- Ta6Cr2FeCo3 (Immm): SevenNet-l3i5 (machine-learned potential) (remark: without LO-TO splitting) maximum zone-center phonon frequency (no LO-TO splitting) 200 cm^-1
- ZrRuCoP2 (I-4m2): PBEsol in-plane ρλ product 15.89 10⁻¹⁶ Ω m², bulk resistivity × MFP, c direction 8.460 10⁻¹⁶ Ω m², Voigt-Reuss-Hill Poisson ratio ν_VRH 0.307, polycrystalline longitudinal elastic wave velocity v_l 6.792 km/s, v_t (polycrystal) 3.581 km/s, Debye temperature Θ_D from the average sound velocity 501.9 K
- Ca2HgO2Cl2 (C2/m): PBEsol static dielectric constant ε_0 7.6
- Ca4LaB3O10 (Cm), at 2.5 GPa: r2SCAN lattice parameter a 8.088 Å, unit cell dimension b 15.92 Å, c lattice constant 3.601 Å, crystallographic density D_x 3.593 g cm⁻³, mean nearest-neighbour distance 1.681 Å, shortest Ca–neighbor distance in the first coordination shell 2.273 Å; vs observed: Ca4LaB3O10 (Cm): a = 8.166, b = 16.076, c = 3.631 Å (295 K, powder XRD, on the paper's own axes)
- HfAgSn (P63mc): PBEsol ΔE_f -0.22 eV/atom
- CdV2O6 (C2/m): PBEsol static dielectric constant ε_0 11.9
- WRh2Cu (I4/mmm): HISS calculated energy gap 0.00 eV
- GeSi3 (I-42d), -3% [100] uniaxial strain: HSE06 lowest zone-centre optic mode frequency (negative when imaginary) 120.1 cm^-1
- In2AlGaS4 (P1): WC (remark: doubtful: it includes the strain energy of another functional's geometry) ΔE_f -0.66 eV/atom
- Cd2HgZnS4 (P3m1): r²SCAN+D3(BJ) (remark: doubtful: it includes the strain energy of another functional's geometry) ΔE_f -0.69 eV/atom
- L21 FeCo2Ge: HISS mean density of states in a window of roughly ±0.2 eV centred on E_F 0.112 states/eV per atom, electron spin polarization in an energy window around E_F 90.49 %, largest local magnetic moment (spin contribution) 3.360 μB
- MgLa2Ga3 (P4/mmm): PBEsol+SOC mean density of states in a window of roughly ±0.2 eV centred on E_F 0.652 states/eV per atom